Computed values

| Crystal | Space group | Case | experiment | Method | Remark | Vacuum work function [eV] |
|---|---|---|---|---|---|---|
| Sc6Sb3AsSe2 | C2/m | (010) surface, 17.7 Å film | - | TASK | - | 3.16 |
| Co1 Ir2 | C2/m, no. 12 | (100) slab, 18.6 Å slab | - | HSE06 hybrid DFT | - | 4.95 |
| SrPt2ZnGe | I-4m2 | (100) surface, 6.5 Å film | - | r2SCAN meta-GGA | - | 3.91 |
| Cu1 Mn1 Ni2 | I4/mmm, no. 139 | (100) slab, 5.4 Å slab | - | HSE06 hybrid DFT | - | 4.26 |
| Au5 In2 | C2/c, no. 15 | (001) slab, 3.8 Å slab | - | DFT (PBEsol) | - | 3.80 |
| TiNi2Cu | Pmmn | (100) surface, 6.3 Å film | - | HSE12s | - | 4.35 |
| titanium(IV) telluride | P63mc, no. 186 | sheet, 4-layer slab | TiTe2 (1T-CdI2 type, P-3m1): work function 5.5 eV ((001) face, very-low-energy electron diffraction) | DFT-LDA | - | 5.11 |
| As1 Au1 Eu1 | P63/mmc, no. 194 | (11-20) slab, 6.6 Å slab | - | DFT (PBEsol) | - | 3.85 |
| NbSn2 | I4/mcm | (100) surface, 10.3 Å film | - | DFT-LDA | - | 4.72 |
| Ca2 Ge1 In2 Sr1 | Cmcm, no. 63 | (010) slab, 17.5 Å slab | - | HSE06 hybrid DFT | - | 2.77 |
| Co2 In1 Y1 | Pmma, no. 51 | (001) slab, 7.1 Å slab | - | HISS | doubtful | 4.06 |
| Cu2 Mg4 Ni1 | R-3m, no. 166 | (0001) slab, 7.0 Å slab | - | r2SCAN meta-GGA | - | 3.32 |
| I1 O5 Sr2 | C2, no. 5 | (100) slab, 13.6 Å slab | - | r2SCAN meta-GGA | doubtful: the cells may differ in a second way, such as a distortion that only some of them made, so their differences needn't come from the stated change | 3.65 |
| Al2 Ba1 Pd1 Pt1 | Cmme, no. 67 | (110) slab, 8.9 Å slab | - | v2-sregTM | - | 3.28 |
| Ba1 La3 | - | (11-20) film, ~11 Å thick, outermost Ba replaced by Sr | - | DFT (PBEsol) | - | 2.78 |
| iridium dioxide | - | (100) film, ~9 Å thick, outermost O replaced by Se | - | DFT (PBEsol) | - | 4.99 |
| Al1 Co2 Cu2 | I4/mmm, no. 139 | (001) slab, 7.1 Å slab | - | BEEF-vdW | - | 4.68 |
| Pt2 Rh1 | I41/amd, no. 141 | (101) slab, 7.6 Å slab | - | r2SCAN+SOC | - | 5.40 |
| FeZn | P4/mmm | (101) surface, 10.5 Å film | - | HISS | doubtful: the cells may be in different spin or electronic states, so their differences needn't come from the stated change | 4.65 |
| Mo1 Nb1 W4 | C2/m, no. 12 | (100) slab, 7.8 Å slab | - | DFT (PBEsol) | - | 4.44 |
| Mg3SnSe4 | I-42m | (100) surface, 15.4 Å film | - | r2SCAN meta-GGA | - | 5.51 |
| Mg1 Sc1 Zr2 | P4mm, no. 99 | (110) slab, 4.5 Å slab | - | DFT (PBEsol) | - | 3.60 |
| Pd1 Sb1 Sr1 | I41md, no. 109 | (100) slab, 11.2 Å slab | - | TASK | - | 2.94 |
| Cr1 N5 Nb2 Ta2 | I4mm, no. 107 | (110) slab, 8.6 Å slab | - | HSE06 hybrid DFT | not the ground state; doubtful: this k-mesh is coarse for a metal | 2.91 |